DFT results

crystal; space group; case; theory; remark; result; expt.
Sr2CdPSb; Cmc2_1; -; PBEsol; -; lowest q = 0 optical phonon frequency ν_opt (minus sign if imaginary) 48.63 cm^-1; -
rhombohedral BaTiO3; R3m; uniaxial strain ∥ [11-20]: +2.25%; rigid-ion Morse (force field); doubtful; volume per atom 13.0 A^3/atom; unstrained BaTiO3 (R3m): volume = 12.84 Å³/atom (diffraction)
Au2SiS3; Cc; -; r²SCAN-L; -; heat of formation -0.31 eV per atom; -
CdZn4S4Te; R3m; -; r²SCAN+rVV10; -; conduction-band effective mass 0.17 m_e; -
PbSnSSe; R3m; at a pressure of 1 GPa; PBEsol; -; lowest q = 0 optical phonon frequency ν_opt (minus sign if imaginary) 44.05 cm^-1; -
NaLiAgBi; F-43m; fixed NaLiAgSb cell; PET-MAD-S 1.6 (machine-learned potential); -; lowest q = 0 optical phonon frequency ν_opt (minus sign if imaginary) 93.38 cm^-1; -
Na2Pb2Se3; C2/m; -; PET-OMat-S (machine-learned potential); -; "Hill shear modulus 9.75 GPa; VRH Young's modulus 25.40 GPa; ν (Hill average) 0.302; polycrystalline P-wave velocity 2.646 km s⁻¹; v_t (polycrystal) 1.408 km s⁻¹; θ_D from the mean sound velocity 145.1 K"; -
Au2AgZn; P4/mmm; -; HSE06; -; volume per atom 16.7 A^3/atom; -